Benchmark for CsLu7S11 (Cmce)

Volume: expt.: 25.13 Å³/atom (293 K, diffraction) | calculated: r2SCAN+rVV10 24.79 Å³/atom; optB86b-vdW 24.64 Å³/atom; DFT-PBE 25.64 Å³/atom; vdW-DF2 26.9 Å³/atom; DFT (LDA) 23.51 Å³/atom; hybrid DFT (HSE06) 25.63 Å³/atom; SCAN 24.94 Å³/atom; DFT-PBEsol 24.31 Å³/atom; PBE+D3 24.6 Å³/atom; optB88-vdW 25.15 Å³/atom; RPBE 26.71 Å³/atom; AM05 24.78 Å³/atom; PBE0 25.61 Å³/atom; DFT (r2SCAN) 25.23 Å³/atom